{"formula": "orthorhombic GeSi2O6", "sg": "C222, orthorhombic", "case": "(010) in-plane biaxial strain of +2%", "xc": "DFT-PBE", "atomic volume [Å³ per atom]": 15}
{"formula": "cubic strontium boride", "sg": "Pm-3m, cubic", "case": "uniaxial strain ∥ [110]: -1.6%", "xc": "DFT-PBEsol", "atomic volume [Å³ per atom]": 10}
{"formula": "trigonal tin(IV) oxide", "sg": "P3221, trigonal", "xc": "DFT-PBE", "atomic volume [Å³ per atom]": 18, "experimental value": "SnO2 (P42/mnm): volume = 11.91 Å³/atom (diffraction)"}
{"formula": "η-Cu2In", "sg": "P63/mmc, hexagonal", "xc": "MACE-MPA-0 (machine-learned potential)", "atomic volume [Å³ per atom]": 16}
{"formula": "hexagonal ordered Hg0.5Zn0.5Se", "sg": "P63mc, hexagonal", "xc": "DFT-PBEsol", "atomic volume [Å³ per atom]": 25}
{"formula": "hexagonal lutetium monoselenide", "sg": "P63mc, hexagonal", "xc": "DFT-PBEsol", "atomic volume [Å³ per atom]": 28, "experimental value": "LuSe (Fm-3m): volume = 21.67 Å³/atom (diffraction)"}
{"formula": "FeB-type titanium monosilicide", "case": "uniaxial strain ∥ [100]: -1%", "xc": "DFT-PBE", "atomic volume [Å³ per atom]": 15}
{"formula": "hexagonal tricopper germanide", "sg": "P-6m2, hexagonal", "case": "(0001) in-plane biaxial strain of -1.5%", "xc": "PET-OMat-S (machine-learned potential)", "atomic volume [Å³ per atom]": 13}
{"formula": "orthorhombic MgCoO2", "sg": "Pmc21, orthorhombic", "case": "(001) in-plane biaxial strain of -2.25%", "xc": "PET-OMat-S (machine-learned potential)", "atomic volume [Å³ per atom]": 12}
{"formula": "B1 lithium hydride", "xc": "DFT-PBEsol", "atomic volume [Å³ per atom]": 8, "experimental value": "volume = 8.45 Å³/atom (diffraction)"}
{"formula": "CsCl-type LaZn", "sg": "Pm-3m, cubic", "case": "(111) in-plane biaxial strain of -3%", "xc": "DFT-PBE", "atomic volume [Å³ per atom]": 25, "experimental value": "unstrained LaZn (Pm-3m): volume = 26.37 Å³/atom (diffraction)"}
{"formula": "cubic ordered Si0.5Ge0.5O2", "sg": "F-43m, cubic", "xc": "rigid-ion Morse (force field)", "atomic volume [Å³ per atom]": 19}
{"formula": "tetragonal LiPdGa6", "sg": "P4/mmm, tetragonal", "xc": "DFT-PBE", "atomic volume [Å³ per atom]": 19}
{"formula": "WMoSi4", "sg": "Cmme", "case": "+1% biaxial strain in the (010) plane", "xc": "CHGNet 0.3.0 (machine-learned potential)", "atomic volume [Å³ per atom]": 14}
{"formula": "C15 Au2Na", "xc": "DFT-PBE", "atomic volume [Å³ per atom]": 21, "experimental value": "volume = 20.16 Å³/atom (diffraction)"}
{"formula": "cubic Rb4GeS4", "sg": "P-43m, cubic", "xc": "SevenNet-0 (machine-learned potential)", "atomic volume [Å³ per atom]": 35}
{"formula": "double perovskite Cs2AgInBr6", "sg": "Fm-3m", "xc": "DFT-PBE", "atomic volume [Å³ per atom]": 35}
{"formula": "HfGeSi2S8", "sg": "P3m1", "xc": "MACE-MPA-0 (machine-learned potential)", "atomic volume [Å³ per atom]": 43}
{"formula": "cubic Ba2CaOsO6", "sg": "Fm-3m, cubic", "case": "pressurized to 6 GPa", "xc": "DFT-PBE", "atomic volume [Å³ per atom]": 14, "experimental value": "Ba2CaOsO6 (Fm-3m) at ambient pressure: volume = 14.60 Å³/atom (diffraction)"}
{"formula": "orthorhombic RhP4", "sg": "Immm, orthorhombic", "xc": "DFT (LDA)", "atomic volume [Å³ per atom]": 15}
{"formula": "monoclinic Zr2Sn3Se10", "sg": "C2/m, monoclinic", "xc": "r2SCAN+rVV10", "atomic volume [Å³ per atom]": 26}
{"formula": "monoclinic CuCdZn4O6", "sg": "Cm, monoclinic", "xc": "DFT-PBE", "atomic volume [Å³ per atom]": 13}
{"formula": "tetragonal niobium monophosphide", "sg": "I41md, tetragonal", "xc": "DFT-r2SCAN", "atomic volume [Å³ per atom]": 16}
{"formula": "rock-salt CdTe", "sg": "Fm-3m", "xc": "DFT-r2SCAN", "atomic volume [Å³ per atom]": 28, "experimental value": "CdTe (F-43m): volume = 34.01 Å³/atom (diffraction)"}